First-principles data

| compound | symmetry | case | functional | result | experiment |
|---|---|---|---|---|---|
| AlCdInO4 | R3m, no. 160 | - | GGA-PBEsol | a-axis length 3.313 Å; c-axis length 26.96 Å; crystal density 6.185 g cm⁻³; average nearest-neighbor distance 1.995 Å | - |
| D022 niobium trialuminide | - | 15 GPa | GGA-PBEsol | a-axis length 3.710 Å; c-axis length 8.290 Å; crystal density 5.060 g cm⁻³; average nearest-neighbor distance 2.623 Å; shortest center-to-vertex distance in the Al coordination polyhedron 2.623 Å; distance from Al to its farthest first-shell neighbor 2.781 Å | NbAl3 (DO22, I4/mmm) at ambient pressure: density 4.5 g/cm³ (approximate); NbAl3 (I4/mmm) at ambient pressure: a = 3.845, c = 8.601 Å (diffraction) |
| rock-salt hafnium carbide | Fm-3m, no. 225 | 4 GPa | GGA-PBEsol | a-axis length 4.583 Å; crystal density 13.14 g cm⁻³; average nearest-neighbor distance 2.291 Å; shortest center-to-vertex distance in the Hf coordination polyhedron 2.291 Å; distance from Hf to its farthest first-shell neighbor 2.291 Å; relative volume variation -1.549 % | HfC (Fm-3m) at ambient pressure: a = 4.641 Å; HfC (cubic, Fm-3m) at ambient pressure: density 12.7 g/cm³ |
| O3-sodium cobalt oxide | R-3m, no. 166 | 2.5 GPa | GGA-PBEsol | a-axis length 2.878 Å; c-axis length 15.26 Å; crystal density 5.182 g cm⁻³; average nearest-neighbor distance 2.013 Å; shortest center-to-vertex distance in the Co coordination polyhedron 1.919 Å; distance from Co to its farthest first-shell neighbor 1.919 Å | NaCoO2 (rhombohedral layered, R-3m) at ambient pressure: a = 2.888, c = 15.599 Å (300 K, hexagonal setting, powder XRD) |
| CaGe2Pd2 | I4/mmm, no. 139 | - | r2SCAN meta-GGA | a-axis length 4.289 Å; c-axis length 10.20 Å; crystal density 7.049 g cm⁻³; average nearest-neighbor distance 2.660 Å | a = 4.322, c = 9.967 Å (ThCr2Si2-type tetragonal, 300 K, powder XRD) |
| TiTaRuAl | P4mm | - | GGA-PBEsol | a-axis length 2.939 Å; c-axis length 7.238 Å; crystal density 9.478 g cm⁻³; average nearest-neighbor distance 2.688 Å | - |
| lanthanum fluorosulfide | P4/nmm, no. 129 | (001)-plane biaxial strain: +3% | GGA-PBEsol | a-axis length 4.121 Å; c-axis length 6.682 Å; crystal density 5.559 g cm⁻³; average nearest-neighbor distance 2.661 Å; shortest center-to-vertex distance in the F coordination polyhedron 2.568 Å; distance from F to its farthest first-shell neighbor 3.090 Å | unstrained LaSF (P4/nmm): a = 4.042 Å (powder X-ray diffraction); unstrained LaSF (tetragonal PbFCl type, P4/nmm): density 5.54 g/cm³ (298 K, directly measured, not X-ray) |
| zinc-blende gallium phosphide | - | - | GGA-PBEsol | a-axis length 5.435 Å; crystal density 4.165 g cm⁻³; average nearest-neighbor distance 2.354 Å; shortest center-to-vertex distance in the P coordination polyhedron 2.354 Å; distance from P to its farthest first-shell neighbor 2.354 Å | a = 5.45 Å (300 K), density 4.13 g/cm³ (theoretical density) |
| ordered ZnS0.5Te0.5 | P3m1, no. 156 | (0001)-plane biaxial strain: -3% | GGA-PBEsol | a-axis length 3.915 Å; c-axis length 6.766 Å; crystal density 5.371 g cm⁻³; average nearest-neighbor distance 2.373 Å; shortest center-to-vertex distance in the Te coordination polyhedron 2.535 Å; distance from Te to its farthest first-shell neighbor 2.621 Å | - |
| tetragonal hafnium dihydride | - | - | GGA-PBEsol | a-axis length 3.466 Å; c-axis length 4.232 Å; crystal density 11.79 g cm⁻³; average nearest-neighbor distance 2.030 Å | a = 4.882 Å (tetragonal, 298 K, face-centred tetragonal cell), density 11.36 g/cm³ (fct) |
| shandite-type Ni3S2Sn2 | - | - | GGA-PBEsol | a-axis length 5.425 Å; c-axis length 13.02 Å; crystal density 7.168 g cm⁻³; average nearest-neighbor distance 2.315 Å; shortest center-to-vertex distance in the S coordination polyhedron 2.163 Å; distance from S to its farthest first-shell neighbor 2.163 Å | a = 5.459, c = 13.169 Å (diffraction), density 6.97 g/cm³ (rhombohedral, calculated from X-ray cell) |
| D019 trititanium aluminide | - | - | GGA-PBEsol | a-axis length 5.681 Å; c-axis length 4.605 Å; crystal density 4.401 g cm⁻³; average nearest-neighbor distance 2.790 Å; shortest center-to-vertex distance in the Ti coordination polyhedron 2.784 Å; distance from Ti to its farthest first-shell neighbor 2.898 Å | a = 5.768, c = 4.642 Å (300 K, diffraction), density 4.2 g/cm³ |
| B1 strontium selenide | - | - | GGA-PBEsol | a-axis length 6.195 Å; crystal density 4.653 g cm⁻³; average nearest-neighbor distance 3.098 Å | a = 6.23 Å (cF8), density 4.54 g/cm³ |
| Cs2TeI6 | Fm-3m | - | r2SCAN meta-GGA | a-axis length 11.90 Å; crystal density 4.556 g cm⁻³; average nearest-neighbor distance 3.235 Å; shortest center-to-vertex distance in the Te coordination polyhedron 2.957 Å; distance from Te to its farthest first-shell neighbor 2.957 Å | a = 11.691 Å (single crystal, 293 K, single-crystal X-ray diffraction), density 4.7 g/cm³ (cubic) |
| delafossite AgInO2 | R-3m | +3.6% biaxial strain in the (0001) plane | GGA-PBEsol | a-axis length 3.404 Å; c-axis length 18.43 Å; crystal density 6.861 g cm⁻³; average nearest-neighbor distance 2.094 Å; shortest center-to-vertex distance in the Ag coordination polyhedron 2.054 Å; distance from Ag to its farthest first-shell neighbor 2.054 Å | unstrained AgInO2 (3-layer polytype, R-3m): a = 3.277, c = 18.887 Å (powder XRD) |
| B1 lanthanum monotelluride | - | - | GGA-PBEsol | a-axis length 6.391 Å; crystal density 6.782 g cm⁻³; average nearest-neighbor distance 3.195 Å | a = 6.435 Å, density 6.68 g/cm³ (cubic, theoretical density) |
| NaSrAs | P-62m | - | GGA-PBEsol | a-axis length 7.774 Å; c-axis length 4.556 Å; crystal density 3.876 g cm⁻³; average nearest-neighbor distance 3.058 Å | a = 7.829, c = 4.585 Å (diffraction) |
| wurtzite boron phosphide | P63mc, no. 186 | - | GGA-PBEsol | a-axis length 3.180 Å; c-axis length 5.275 Å; crystal density 3.005 g cm⁻³; average nearest-neighbor distance 1.952 Å | BP (cubic, F-43m): density 2.97 g/cm³ |
| hexagonal magnesium diboride | - | -0.8% axial strain in the [0001] direction | GGA-PBEsol | a-axis length 3.067 Å; c-axis length 3.464 Å; crystal density 2.703 g cm⁻³; average nearest-neighbor distance 2.006 Å; shortest center-to-vertex distance in the Mg coordination polyhedron 2.477 Å; distance from Mg to its farthest first-shell neighbor 2.477 Å | unstrained MgB2 (P6/mmm): a = 3.083, c = 3.52 Å (polycrystal, from 98% crystalline boron), density 2.62 g/cm³ (theoretical (X-ray) density) |
| BGaP2 | P3m1, no. 156 | (0001)-plane biaxial strain: +1.2% | GGA-PBEsol | a-axis length 3.530 Å; c-axis length 5.889 Å; crystal density 3.723 g cm⁻³; average nearest-neighbor distance 2.084 Å; shortest center-to-vertex distance in the P coordination polyhedron 1.976 Å; distance from P to its farthest first-shell neighbor 2.336 Å | - |
| half-Heusler HfNiSi | - | 2 GPa | GGA-PBEsol | a-axis length 5.698 Å; crystal density 9.523 g cm⁻³; average nearest-neighbor distance 2.467 Å; shortest center-to-vertex distance in the Hf coordination polyhedron 2.467 Å; distance from Hf to its farthest first-shell neighbor 2.467 Å; relative volume variation -1.153 % | - |
| beryllium | P63/mmc, no. 194 | - | GGA-PBEsol | a-axis length 2.262 Å; c-axis length 3.550 Å; crystal density 1.903 g cm⁻³; average nearest-neighbor distance 2.204 Å; average distance from Be to its 12 nearest neighbors 2.233 Å | a = 2.27, c = 3.59 Å (hcp, 298 K), density 1.85 g/cm³ (α) |
| gallium | Cmce, no. 64 | - | GGA-PBEsol | a-axis length 4.476 Å; lattice constant b 7.593 Å; c-axis length 4.486 Å; crystal density 6.074 g cm⁻³; average nearest-neighbor distance 2.483 Å; shortest center-to-vertex distance in the Ga coordination polyhedron 2.483 Å | a = 4.511, b = 7.645, c = 4.517 Å (diffraction, on the paper's own axes), density 5.91 g/cm³ (alpha (A11)) |
| rock-salt TiC | Fm-3m | -1% uniaxial strain along [111] | GGA-PBEsol | a-axis length 4.286 Å; crystal density 5.052 g cm⁻³; average nearest-neighbor distance 2.143 Å; shortest center-to-vertex distance in the C coordination polyhedron 2.143 Å; distance from C to its farthest first-shell neighbor 2.143 Å; mean strain normal to the load axis 0.248 % | unstrained TiC (Fm-3m): a = 4.32 Å, density 4.94 g/cm³ (theoretical density) |
| zinc-blende indium phosphide | F-43m, no. 216 | 2 GPa | GGA-PBEsol | a-axis length 5.819 Å; crystal density 4.914 g cm⁻³; average nearest-neighbor distance 2.520 Å; shortest center-to-vertex distance in the P coordination polyhedron 2.520 Å; distance from P to its farthest first-shell neighbor 2.520 Å; relative volume variation -2.757 % | InP (sphalerite, F-43m) at ambient pressure: a = 5.869 Å (298 K); InP (zincblende, F-43m) at ambient pressure: density 4810 kg/m³, or 4.81 g/cm³ (298 K) |
| AlAsB2P2 | I-4m2, no. 119 | - | GGA-PBEsol | a-axis length 3.439 Å; c-axis length 15.20 Å; crystal density 3.427 g cm⁻³; average nearest-neighbor distance 2.082 Å; shortest center-to-vertex distance in the As coordination polyhedron 2.096 Å; distance from As to its farthest first-shell neighbor 2.096 Å | - |